| Crystal | Space group | System | Method | Remark | Result | experimental value |
|---|---|---|---|---|---|---|
| ordered Hg$_{0.4}$Zn$_{0.6}$S$_{0.6}$Te$_{0.4}$ | R3m | - | GGA-PBEsol | - | volume 24.9 Å³/atom | - |
| hexagonal Mo2TiWS8 | P-6m2, hexagonal | - | HSE06+D3(BJ) | - | volume 17.0 Å³/atom | - |
| gahnite (ZnAl$_{2}$O$_{4}$) | - | -2.25% uniaxial strain along [110], other dimensions held | TPSSh | - | calculated smallest direct gap 5.270 eV | - |
| fergusonite LaNbO$_{4}$ | - | +1.6% uniaxial strain along [001] | r2SCAN meta-GGA | without LO-TO splitting | top optical phonon 806 cm-1 | LaNbO4 (C2/c): highest zone-centre phonon = 803 cm⁻¹ (at room temperature, by Raman spectroscopy, on a polycrystal) |
| ZrS$_{2}$ | Pbca | - | GGA-PBEsol | doubtful | mean electronic relative permittivity 13.62; long-wavelength refractive index (mean over directions) 3.690 | ZrS2 (CdI2 type, P-3m1): electronic permittivity = 9.23 (in the basal plane, 298 K, infrared reflectance); ZrS2 (P-3m1): refractive index = 1.74 (along c) |
| AlB$_{2}$N$_{3}$ | Imm2 | - | DD-RSH-CAM | - | calculated band gap 5.32 eV | - |
| CdSc$_{4}$P$_{4}$S | R3m | - | r2SCAN meta-GGA | - | mean electron mass 3.55 m_e | - |
| AlZn$_{3}$ | R$\bar{3}$m | -3% biaxial strain in the (0001) plane | HSE06 hybrid DFT | doubtful: it relaxed to a cell whose proportions differ from the given one's by over 8% | volume 15.3 Å³/atom | - |